Simulation summary

Calculations on LaYAl2O6 (I-42m) with PBEsol yield an a-axis length of 5.262 Å, a cell parameter along the c axis of 7.546 Å, a density of 6.005 g/cc, an average nearest-neighbor distance ⟨d$_{NN}$⟩ of 1.995 Å, a minimum first-shell coordination distance d$_{min}$ of La of 2.473 Å and a maximum first-shell bond length around lanthanum of 2.868 Å. Calculations on Sr$_2$TiSnO$_6$ (P4/mmm) (at 4 GPa) with LDA yield an a-axis length of 5.535 Å, a cell parameter along the c axis of 3.930 Å, a density of 6.038 g/cc and an average nearest-neighbor distance ⟨d$_{NN}$⟩ of 2.096 Å. With PBE+U, we obtain for Ag$_2$MnO$_3$ (Cmc2$_1$) an a-axis length of 10.12 Å, a unit cell dimension b of 6.221 Å and a cell parameter along the c axis of 5.677 Å. Calculations on InGaO$_3$ (R3c) ((0001)-plane biaxial strain: +1.6%) with PBEsol yield an a-axis length of 5.346 Å, a cell parameter along the c axis of 13.61 Å, a density of 6.878 g/cc, an average nearest-neighbor distance ⟨d$_{NN}$⟩ of 1.993 Å, a minimum first-shell coordination distance d$_{min}$ of In of 2.132 Å and a maximum first-shell bond length around indium of 2.262 Å. With PBEsol, we obtain for NbWMo$_2$ (Pm) ((001)-plane biaxial strain: +1%) an a-axis length of 5.532 Å, a unit cell dimension b of 4.525 Å, a cell parameter along the c axis of 5.446 Å, a density of 12.12 g/cc, an average nearest-neighbor distance ⟨d$_{NN}$⟩ of 2.712 Å and a minimum first-shell coordination distance d$_{min}$ of Mo of 2.712 Å. With PBEsol, we obtain for ordered Ga$_{0.5}$Al$_{0.5}$N (R-3m) ((0001)-plane biaxial strain: +2%) an a-axis length of 2.984 Å, a cell parameter along the c axis of 14.26 Å, a density of 5.651 g/cc, an average nearest-neighbor distance ⟨d$_{NN}$⟩ of 2.079 Å, a minimum first-shell coordination distance d$_{min}$ of N of 2.065 Å and a maximum first-shell bond length around nitrogen of 2.121 Å. Calculations on MoO$_3$ (Ama2) with PBE+D3(BJ) (remark: doubtful) yield an a-axis length of 6.603 Å and a cell parameter along the c axis of 4.025 Å. As measured, MoPt2Si3 (Pmc21) has a = 3.484, b = 9.151, c = 5.482 Å (293 K, diffraction, on the paper's own axes). Calculations on MoPt$_2$Si$_3$ (Pmc2$_1$) (+2% strain applied along the [100] axis) with r2SCAN yield an a-axis length of 3.562 Å, a unit cell dimension b of 9.140 Å, a cell parameter along the c axis of 5.474 Å, a density of 10.63 g/cc, an average nearest-neighbor distance ⟨d$_{NN}$⟩ of 2.441 Å and a minimum first-shell coordination distance d$_{min}$ of Si of 2.388 Å. Calculations on CdZnS2 (P-4m2) (-1.5% biaxial strain in the (001) plane) with PBE yield an a-axis length of 3.939 Å, a cell parameter along the c axis of 5.855 Å, a density of 4.421 g/cc, an average nearest-neighbor distance ⟨d$_{NN}$⟩ of 2.413 Å, a minimum first-shell coordination distance d$_{min}$ of Cd of 2.545 Å and a maximum first-shell bond length around cadmium of 2.545 Å. Experimentally, LaPd2Ge2 (CeAl2Ga2 type, I4/mmm) at ambient pressure has a = 4.338, c = 10.063 Å. With PBE, we obtain for LaPd2Ge2 (I4/mmm) (at 4 GPa) an a-axis length of 4.352 Å, a cell parameter along the c axis of 10.10 Å, a density of 8.626 g/cc, an average nearest-neighbor distance ⟨d$_{NN}$⟩ of 2.668 Å, a minimum first-shell coordination distance d$_{min}$ of La of 3.318 Å and a maximum first-shell bond length around lanthanum of 3.334 Å. With PBE, we obtain for Hf$_3$Al$_3$C$_5$ (P6$_3$/mmc) (at 4 GPa) an a-axis length of 3.309 Å, a cell parameter along the c axis of 27.28 Å, a density of 8.684 g/cc, an average nearest-neighbor distance ⟨d$_{NN}$⟩ of 2.121 Å, a minimum first-shell coordination distance d$_{min}$ of C of 1.911 Å and a maximum first-shell bond length around carbon of 2.340 Å. Calculations on In$_6$GaAs$_7$ (R3m) ((0001)-plane biaxial strain: +0.5%) with PBE yield an a-axis length of 4.357 Å, a cell parameter along the c axis of 74.12 Å, a density of 5.244 g/cc, an average nearest-neighbor distance ⟨d$_{NN}$⟩ of 2.644 Å, a minimum first-shell coordination distance d$_{min}$ of In of 2.671 Å and a maximum first-shell bond length around indium of 2.686 Å. Experimentally, TiC (NaCl type, Fm-3m) at ambient pressure has a = 4.319 Å. Experimentally, TiC (cubic, Fm-3m) at ambient pressure has a density of 4.9 g/cm³. With r2SCAN, we obtain for rock-salt TiC (Fm-3m) (at 5 GPa) an a-axis length of 4.306 Å, a density of 4.980 g/cc, an average nearest-neighbor distance ⟨d$_{NN}$⟩ of 2.153 Å, a minimum first-shell coordination distance d$_{min}$ of Ti of 2.153 Å, a maximum first-shell bond length around titanium of 2.153 Å and a ΔV/V$_0$ of -1.832 %. Measurements on unstrained Cu2O (Pn-3m) find a = 4.263 Å and a density of 6 g/cm³ (293 to 298 K). With PBE, we obtain for cuprite Cu$_2$O ((111)-plane biaxial strain: +3%) an a-axis length of 4.316 Å, a density of 5.936 g/cc, an average nearest-neighbor distance ⟨d$_{NN}$⟩ of 1.867 Å, a minimum first-shell coordination distance d$_{min}$ of Cu of 1.858 Å, a maximum first-shell bond length around copper of 1.875 Å and an out-of-plane strain normal to (111) of -4.987 %. Measurements on unstrained Bi2Te3 (R-3m) find a density of 7.73 g/cm³ (298 K). Measurements on unstrained Bi2Te3 (rhombohedral tetradymite, R-3m) find a = 4.385, c = 30.497 Å (300 K, hexagonal setting, neutron powder diffraction). Calculations on Bi2Te3 (R-3m) (+2% biaxial strain in the (0001) plane) with PBE+D3(BJ) yield an a-axis length of 4.466 Å, a cell parameter along the c axis of 29.53 Å, a density of 7.822 g/cc, an average nearest-neighbor distance ⟨d$_{NN}$⟩ of 3.117 Å, a minimum first-shell coordination distance d$_{min}$ of Te of 3.084 Å and a maximum first-shell bond length around tellurium of 3.252 Å. In experiments on CoSbS (Pmn21), a = 3.608, b = 4.873, c = 5.852 Å (diffraction, on the paper's own axes). In experiments on CoSbS (costibite, Pmn21) at ambient pressure, the density is 6.89 g/cm³ (calculated from X-ray cell). With PBEsol, we obtain for costibite (CoSbS) (at 5 GPa) an a-axis length of 3.537 Å, a unit cell dimension b of 4.731 Å, a cell parameter along the c axis of 5.697 Å, a density of 7.412 g/cc, an average nearest-neighbor distance ⟨d$_{NN}$⟩ of 2.289 Å and a minimum first-shell coordination distance d$_{min}$ of S of 2.219 Å. With PBE, we obtain for ZnTiIr$_2$ (Fm-3m) ((111)-plane biaxial strain: -1.6%) an a-axis length of 6.086 Å, a density of 14.67 g/cc, an average nearest-neighbor distance ⟨d$_{NN}$⟩ of 2.619 Å, a minimum first-shell coordination distance d$_{min}$ of Ti of 2.618 Å, a maximum first-shell bond length around titanium of 2.686 Å and an out-of-plane strain normal to (111) of 1.182 %. Calculations on NbWS$_3$Se (P3m1) ((0001)-plane biaxial strain: -2.4%) with PBE+D3(BJ) yield an a-axis length of 3.179 Å, a cell parameter along the c axis of 12.18 Å, a density of 7.040 g/cc, an average nearest-neighbor distance ⟨d$_{NN}$⟩ of 2.441 Å, a minimum first-shell coordination distance d$_{min}$ of Se of 2.525 Å and a maximum first-shell bond length around selenium of 2.525 Å. Calculations on CuCoNi$_2$Al$_4$ (Pmmm) (+1% strain applied along the [010] axis) with PBEsol yield an a-axis length of 2.852 Å, a unit cell dimension b of 5.801 Å, a cell parameter along the c axis of 5.759 Å, a density of 6.061 g/cc, an average nearest-neighbor distance ⟨d$_{NN}$⟩ of 2.476 Å and a minimum first-shell coordination distance d$_{min}$ of Cu of 2.525 Å. With PBE, we obtain for Cu$_2$NF (P-4m2) ((001)-plane biaxial strain: -2.4%) an a-axis length of 2.871 Å, a cell parameter along the c axis of 5.702 Å, a density of 5.658 g/cc, an average nearest-neighbor distance ⟨d$_{NN}$⟩ of 1.953 Å, a minimum first-shell coordination distance d$_{min}$ of Cu of 1.877 Å and a maximum first-shell bond length around copper of 1.877 Å. With PBE, we obtain for Tb$_5$Fe$_{19}$B$_6$ (P6/mmm) an a-axis length of 5.058 Å and a cell parameter along the c axis of 17.12 Å. Experiment gives Ti2InC (MAX phase, P63/mmc) at ambient pressure a = 3.13, c = 14.06 Å. Experiment gives Ti2InC (P63/mmc) at ambient pressure a density of 6.2 g/cm³ (theoretical density from lattice parameters). With PBEsol, we obtain for Ti$_2$InC MAX phase (at 3 GPa) an a-axis length of 3.088 Å, a cell parameter along the c axis of 13.92 Å, a density of 6.430 g/cc, an average nearest-neighbor distance ⟨d$_{NN}$⟩ of 2.315 Å, a minimum first-shell coordination distance d$_{min}$ of Ti of 2.097 Å and a maximum first-shell bond length around titanium of 2.097 Å. Experiment gives BaNb3O6 (R3m) a = 11.433, c = 3.495 Å (diffraction). Calculations on BaNb3O6 (R3m) with PBEsol yield an a-axis length of 12.15 Å, a cell parameter along the c axis of 2.854 Å, a density of 6.996 g/cc and an average nearest-neighbor distance ⟨d$_{NN}$⟩ of 2.117 Å. When unstrained SnO2 (rutile, P42/mnm) is measured, the density is 6.85 g/cm³. Calculations on anatase-type SnO$_2$ (-1% strain applied along the [110] axis) with PBEsol yield an a-axis length of 4.005 Å, a cell parameter along the c axis of 10.29 Å, a density of 6.063 g/cc, an average nearest-neighbor distance ⟨d$_{NN}$⟩ of 2.061 Å, a minimum first-shell coordination distance d$_{min}$ of Sn of 2.061 Å and a maximum first-shell bond length around tin of 2.085 Å. With r2SCAN, we obtain for Si$_4$CSn$_3$ (Pm) (at 0.5 GPa) an a-axis length of 5.637 Å, a unit cell dimension b of 3.860 Å, a cell parameter along the c axis of 8.025 Å, a density of 4.570 g/cc, an average nearest-neighbor distance ⟨d$_{NN}$⟩ of 2.236 Å and a minimum first-shell coordination distance d$_{min}$ of Si of 1.902 Å. Calculations on YScSi$_2$O$_7$ (C2) ((001)-plane biaxial strain: +1%) with PBE yield an a-axis length of 6.818 Å, a unit cell dimension b of 8.864 Å, a cell parameter along the c axis of 4.692 Å, a density of 3.619 g/cc, an average nearest-neighbor distance ⟨d$_{NN}$⟩ of 1.744 Å and a minimum first-shell coordination distance d$_{min}$ of Si of 1.640 Å. Calculations on ordered TaS$_{0.5}$Se$_{1.5}$ (R3m) with PBE+D3(BJ) yield an a-axis length of 6.792 Å, a cell parameter along the c axis of 18.61 Å, a density of 8.456 g/cc, an average nearest-neighbor distance ⟨d$_{NN}$⟩ of 2.533 Å, a minimum first-shell coordination distance d$_{min}$ of S of 2.459 Å and a maximum first-shell bond length around sulfur of 2.462 Å. Calculations on CaLi$_2$Si$_2$ (I4/mmm) (at 6 GPa) with LDA yield an a-axis length of 3.886 Å, a cell parameter along the c axis of 10.79 Å, a density of 2.245 g/cc and an average nearest-neighbor distance ⟨d$_{NN}$⟩ of 2.488 Å. With PBEsol, we obtain for KLiZnS2 (I-4m2) an a-axis length of 3.908 Å, a cell parameter along the c axis of 13.08 Å, a density of 2.919 g/cc and an average nearest-neighbor distance ⟨d$_{NN}$⟩ of 2.573 Å. Calculations on ordered Cd$_{0.5}$Zn$_{0.5}$O (P3m1) (-2% strain applied along the [0001] axis) with PBEsol yield an a-axis length of 3.413 Å, a cell parameter along the c axis of 11.03 Å, a density of 6.262 g/cc, an average nearest-neighbor distance ⟨d$_{NN}$⟩ of 2.037 Å, a minimum first-shell coordination distance d$_{min}$ of O of 1.941 Å and a maximum first-shell bond length around oxygen of 2.201 Å. With PBE+D3(BJ), we obtain for K$_4$SrSe$_2$F$_2$ (P4/mmm) an a-axis length of 4.703 Å, a cell parameter along the c axis of 14.62 Å, a density of 2.258 g/cc, an average nearest-neighbor distance ⟨d$_{NN}$⟩ of 2.765 Å, a minimum first-shell coordination distance d$_{min}$ of K of 2.515 Å and a maximum first-shell bond length around potassium of 2.515 Å. With PBE, we obtain for Sn3SiO8 (P3m1) an a-axis length of 5.990 Å, a cell parameter along the c axis of 9.990 Å, a density of 2.740 g/cc and an average nearest-neighbor distance ⟨d$_{NN}$⟩ of 1.795 Å.